Calculated properties

[r²SCAN] Cu2SiTe4Zn [Pc]: net spin moment = 0.00 Bohr magnetons per atom
[r²SCAN] C2TeZr3 [R-3m]: net spin moment = 0.00 Bohr magnetons per atom
[HSE06+D3] Cs4Li3MgSbTe3 [P4/nmm]: net spin moment = 0.00 Bohr magnetons per atom
[r²SCAN] O15Sr3Ta5 [P4/mbm]: net spin moment = 0.00 Bohr magnetons per atom
[r²SCAN] Ir6SiY2 [Fm-3m]: net spin moment = 0.00 Bohr magnetons per atom
[r²SCAN] AgF4Li [I4/mcm]: net spin moment = 0.00 Bohr magnetons per atom
[r²SCAN] Co5RhTa2 [P4/mmm]: net spin moment = 0.46 Bohr magnetons per atom
[r²SCAN] beta-HfIN: net spin moment = 0.00 Bohr magnetons per atom
[r2SCAN+rVV10] BaS2 [C2/c]: net spin moment = 0.00 Bohr magnetons per atom
[r2SCAN+U] I2NiO6 [Pa-3]: net spin moment = 0.22 Bohr magnetons per atom
[r2SCAN+rVV10] Nb4ScSe8 [P6_3/mmc] (remark: the magnetic order is undecided): net spin moment = 0.03 Bohr magnetons per atom
[r²SCAN] Al33Co14Ti12 [R-3m] (remark: the magnetic order is undecided): net spin moment = 0.06 Bohr magnetons per atom
[r²SCAN] Na8Al6H2Si6O27 [P1]: net spin moment = 0.00 Bohr magnetons per atom
[r²SCAN] Cu2ThZn3 [P6/mmm]: net spin moment = 0.00 Bohr magnetons per atom
[HSEsol] OS6Te23Zn30 [P1]: net spin moment = 0.00 Bohr magnetons per atom
[HSE06] FeLiO2 [C2/m]: net spin moment = 1.25 Bohr magnetons per atom
[r2SCAN+rVV10] In2Ge2S5 [P-3m1]: net spin moment = 0.00 Bohr magnetons per atom
[r²SCAN] Fe2SiN3 [Cmc21]: net spin moment = 0.00 Bohr magnetons per atom
[PBE0] Ba7Ca8Ni(O2)16 [P1]: net spin moment = 0.00 Bohr magnetons per atom
[r²SCAN] Al4Si [I4/m]: net spin moment = 0.00 Bohr magnetons per atom
[r2SCAN+rVV10] CsF3Ga [Fm-3m]: net spin moment = 0.00 Bohr magnetons per atom
[PBEsol] Sc6Hf2N7 [P-3m1]: net spin moment = 0.00 Bohr magnetons per atom
[r²SCAN] La2Be2O5 [C2/c]: net spin moment = 0.00 Bohr magnetons per atom
[r2SCAN+rVV10] B6Ba5Ir6 [I4/mmm]: net spin moment = 0.03 Bohr magnetons per atom
[r2SCAN+rVV10] Bi4InK5S9Te [R3m]: net spin moment = 0.00 Bohr magnetons per atom
[PBEsol] La4MgNi [F-43m]: net spin moment = 0.00 Bohr magnetons per atom
[r²SCAN] Cd2WZr2 [I4/mmm]: net spin moment = 0.00 Bohr magnetons per atom
[HSE06] beta-Y2Si2O7 [C2/m]: net spin moment = 0.00 Bohr magnetons per atom
[r²SCAN] CoPt3 [R-3m]: net spin moment = 0.75 Bohr magnetons per atom; vs experiment: Co0.25Pt0.75 (Pm-3m): saturation moment per atom = 0.61 μB
[r²SCAN] BaCaSiO4 [P3]: net spin moment = 0.00 Bohr magnetons per atom
[r²SCAN] Mg3Rh2Sr [P6/mmm]: net spin moment = 0.00 Bohr magnetons per atom
[r²SCAN] Mg3Si2Th4 [Amm2]: net spin moment = 0.00 Bohr magnetons per atom